Calculated properties

formula	space group	system	measured	theory	remark	result
BiSeI	Pnma	-	volume = 32.34 Å³/atom (293 K, diffraction)	LAK	-	mean atomic volume 37.2 Å³/atom
tetragonal KN₃	I4/mcm	using the r²SCAN-relaxed structure	size of the birefringence = 0.14 (at 589 nm, approximate value)	r2SCAN with independent particles and HSE06's gap, at long wavelengths	-	n 1.74; linear birefringence 0.415
LiSrAlF6	P-31c	-	-	PBE0	-	mean atomic volume 12.8 Å³/atom
inyoite (CaB₃O₃(OH)₅·4H₂O)	-	-	-	r²SCAN	-	bulk elastic modulus 32 GPa
NaV₂O₅	Pmmn	-	-	r2SCAN+D4	in its own antiferromagnetic order	net magnetic moment μ 0.00 μ_B/atom
AlB2-type MgB₂	P6/mmm	-	-	r2SCAN+D3	the same as without the splitting, since it is a metal in r²SCAN+D3	highest Γ-point phonon frequency including LO-TO splitting 716 cm-1
chalcopyrite CuInTe₂	-	after r2SCAN+rVV10 structural relaxation	band gap = 0.94 eV (chalcopyrite, single crystal, 1.1e+17 carriers per cm³, 300 K, p-type, as-grown with slight In excess, optical absorption)	HSE06	-	calculated minimum direct band gap 1.02 eV
RbAuI3	C2/m	-	a = 13.447, b = 7.873, c = 8.767 Å (single crystal, 200 K, single-crystal X-ray diffraction, on the paper's own axes)	PBE	-	lattice parameter along the a axis 13.533 Å; lattice constant b 8.082 Å; unit cell dimension c 9.040 Å; beta 115.73 degrees
MoBr₃	Pmmn	-	MoBr3 (phase not stated): formation enthalpy = -284 kJ/mol, or -0.736 eV/atom (298 K)	RPBE	it relaxed far from the starting structure	formation energy per atom -0.62 eV/atom
spinel ZnFe₂O₄	Fd3̄m	-	-	r²SCAN	the highest polar mode's	TO phonon frequency at Γ 508 cm-1
CsGdCdSe₃	Cmcm	-	volume = 31.48 Å³/atom (153 K, diffraction)	optB88-vdW	-	mean atomic volume 31.9 Å³/atom
tetragonal RbH₂PO₄	-	-	formation enthalpy = -1562.9 kJ/mol (298 K)	r2SCAN+rVV10	-	formation energy per atom -1.99 eV/atom
KBiSe2	R-3m	-	-	revPBE	-	formation energy per atom -0.76 eV/atom
CuSO₄	Pnma	-	-	PBE+D3	-	electronic contribution to the dielectric constant 7.28
C14 ScOs₂	-	-	-	LAK	-	mean atomic volume 16.9 Å³/atom
YBCO-124 (Ba2YCu4O8)	-	-	-	BEEF-vdW	-	spin moment of copper 0.00 μ_B
cubic NiO	-	-	NiO (R-3m): band gap = 4.0 eV (powder, O K-edge x-ray emission and absorption)	optB86b-vdW	-	calculated minimum direct band gap 1.03 eV
monoclinic ZnAs₂	-	using the r²SCAN-relaxed structure	band gap = 0.92 eV	r2SCAN0	-	calculated minimum direct band gap 1.65 eV
rutile GeO2	P42/mnm	-	band gap = 4.6 eV (rutile, single crystal, spectroscopic ellipsometry)	r2SCANh	-	calculated energy gap 3.67 eV
Ti₂InC MAX phase	-	-	-	B3LYP	-	modulus of elasticity in shear (isotropic) 99.1 GPa; isotropic modulus of elasticity E 237 GPa; Poisson's ratio of a randomly oriented polycrystal 0.197; C11 294 GPa; C12 68.7 GPa; C13 51.2 GPa
rock-salt LaS	Fm-3m	-	-	rVV10	the same as its TO mode, since it is a metal in this method	νLO(Γ) 251 cm-1
orthorhombic Ba₂SiO₄	-	-	formation enthalpy = -2287.8 kJ/mol (298 K)	revTPSS	-	formation energy per atom -3.06 eV/atom
Mn₅Si₃O₁₂ garnet	-	-	-	r2SCANh	in the listed cell's axes, as a mean over any domains of the calculated C2/c structure	C11 242 GPa; C12 117 GPa; C13 117 GPa; C33 242 GPa; C44 58.9 GPa; C66 58.9 GPa
PbVO₂(SeO₃)F	Pbca	-	PbVO2(SeO3)F (orthorhombic): band gap = 2.69 eV	HSE06+D3	-	calculated energy gap 4.09 eV
cubic BaSnO3	Pm-3m	-	electronic permittivity = 3.3 (single crystal, 298 K, flux-grown)	B3LYP	-	electronic contribution to the dielectric constant 4.18
cubic KTaO₃	-	-	volume = 12.69 Å³/atom (298 K, diffraction)	vdW-DF3-opt2	-	mean atomic volume 12.8 Å³/atom
Ni3Sn4	C2/m	-	formation enthalpy = -168 kJ/mol	r2SCAN, corrected for spin-orbit coupling	-	formation energy per atom -0.17 eV/atom
CsGdHgSe₃	Cmcm	-	-	BLYP	-	spin moment of gadolinium 6.87 μ_B
TlGaTe2	I4/mcm	-	band gap = 0.84 eV (thermal gap from electrical transport)	PBE+D3	-	calculated energy gap 0.17 eV
Ba₃Gd₂P₄S₁₆	Pbcn	-	volume = 24.87 Å³/atom (293 K, diffraction)	HSE06	-	mean atomic volume 25.9 Å³/atom
Na₂SO₃	P3̄	-	a = 5.44, c = 6.13 Å (G3_2)	vdW-DF2	-	lattice parameter along the a axis 5.536 Å; unit cell dimension c 6.179 Å
NaCl-type HfC	-	-	formation enthalpy = -227 kJ/mol (298 K, combustion calorimetry)	vdW-DF-cx	-	formation energy per atom -1.05 eV/atom